First-principles data

Rh2TaSn (space group I4/mmm) by r²SCAN (remark: the magnetic order is undecided) => largest atomic moment 0.16 μB, magnetisation 0.08 T, size of the spin polarisation at Fermi level 22 %, lead of parallel spins over the best other order 1 meV per magnetic atom
Ti2Ir2ZnSn2 (space group P-4m2, No. 115) by r²SCAN => density 10.65 g/cm³, energy above competing phases 39 meV/atom, cohesive energy 5.10 eV/atom
CsLiTeO3 (space group R3m, No. 160) by r2SCAN, static, by perturbation theory => powder's static d 1.63 pm/V, static d for like polarisations in the best direction 2.15 pm/V
ScNb2As (space group Cmcm, No. 63) by anisotropic Eliashberg theory in PBEsol => superconducting temperature by anisotropic Eliashberg theory 0.0 K
Sc2HS (space group P63/mmc, No. 194) by a learned potential, which relaxed it where DFT didn't => volume, as a learned potential alone relaxes it 14.80 Å³ per atom, formation energy, as a learned potential alone relaxes it -1.116 eV per atom, energy above rivals, as a learned potential alone relaxes it 195 meV per atom
Ca(OH)F (space group P213), gap: G0W0 by the Bethe-Salpeter equation (on r2SCAN's bands, from G0W0's gap) => calculated photon energy of the first bright exciton (counted from G0W0's gap) 8.05 eV
NaGeTaO5 (space group C2/c, No. 15) by HSE => volume 13.0 Å³/atom; vs expt.: volume 12.84 Å³/atom (diffraction)
NaCu2P (space group P4/nmm, No. 129) by r²SCAN => volume 18.1 Å³/atom